Simulation summary

Task: estimate the PBE+U result for CaGd2Se4 (space group Pnma, No. 62).
Answer: largest local magnetic moment (spin contribution) 6.870 μ_B

Task: estimate the PBE result for palladium.
Answer: cell volume per atom 15.2 A^3/atom
As measured, it has a volume of 14.75 Å³/atom (diffraction).

Task: estimate the PET-OMat-S (machine-learned potential) result for In2GaBAs4 (space group I-4, No. 82) (+1% biaxial strain parallel to (100)).
Answer: strain energy E_s 1.440 meV atom⁻¹ and mean in-plane stress (negative in compression) 0.993 GPa

Q: What does PBE give for MnGa4 (space group Im-3m, No. 229) (+3% axial strain in the [111] direction)?
A: The calculated energy gap is 0.00 eV.
Experiment gives unstrained MnGa4 (Im-3m) a band gap of 0 eV (a metal, no gap).

Task: estimate the rev-vdW-DF2 result for PtMoSeTe3 (space group P3m1, No. 156).
Answer: N(E) within ~0.2 eV of E_F 0.424 states/eV per atom

Task: estimate the PBEsol result for InAlO3 (space group R32, No. 155) (+1.6% biaxial strain parallel to (11-20)).
Answer: length of lattice vector a 5.238 Å, c-axis length 13.83 Å, ρ_calc 5.841 g/cm³, average nearest-neighbor distance 1.976 Å, minimum first-shell coordination distance d_min of Al 1.916 Å and d_max from Al to its first coordination shell 2.010 Å

Q: What does SevenNet-0+D3(BJ) (machine-learned potential) give for ordered HgSe0.25Te0.75 (space group P-43m, No. 215) (-1.2% axial strain in the [111] direction)?
A: The strain energy E_s is -7.084 meV atom⁻¹ and the uniaxial tensile stress (negative in compression) is -0.062 GPa.

Q: What does revPBE give for In4GaAlN6 (space group Cm, No. 8) (-2% axial strain in the [001] direction)?
A: The calculated minimum vertical band gap is 0.415 eV.

Task: estimate the PBEsol result for Na4AuBiS4 (space group C2/m, No. 12).
Answer: minimum first-shell coordination distance d_min of Bi 2.755 Å and d_max from Bi to its first coordination shell 2.755 Å

Q: What does PBE give for Al12As9SbP2 (space group Pm, No. 6) (+1.2% biaxial strain parallel to (010))?
A: The d_max from P to its first coordination shell is 2.431 Å and the out-of-plane strain ε_⊥ for the (010) orientation is -0.662 %.

Task: estimate the PBE result for Ba2FeSnO6 (space group P4/mmm, No. 123) (-1.5% axial strain in the [001] direction).
Answer: largest local magnetic moment (spin contribution) 3.113 μ_B

Q: What does r²SCAN+rVV10 give for orthorhombic germanium monoselenide?
A: The ρ_calc is 5.295 g/cm³, the average nearest-neighbor distance is 2.556 Å, the length of lattice vector a is 11.00 Å, the cell length b is 3.801 Å, the c-axis length is 4.550 Å and the average distance from the Se site to its 3 nearest neighbors is 2.559 Å.
Experiment gives it a density of 5.6 g/cm³ (orthorhombic, 298 K) and a = 10.842, b = 3.839, c = 4.395 Å (295 K, powder XRD, on the paper's own axes).

Q: What does r2SCAN give for a sheet of WMoS2Se2 (+0.8% biaxial strain in its plane)?
A: The ionization potential is 5.69 eV.

Task: estimate the PBEsol result for Ni2SnBi (space group P-6m2) (at 8 GPa).
Answer: N(E) within ~0.4 eV of E_F 0.501 states/eV per atom

Q: What does PBEsol+D3 give for MgLaLuO4 (space group I4mm, No. 107) (at a pressure of 12 GPa)?
A: The calculated energy gap is 2.73 eV.

Q: What does PBEsol give for HfWTi2O8 (space group P-4m2, No. 115) (+2% biaxial strain parallel to (110))?
A: The total magnetic moment per atom is 0.11 μ_B/atom.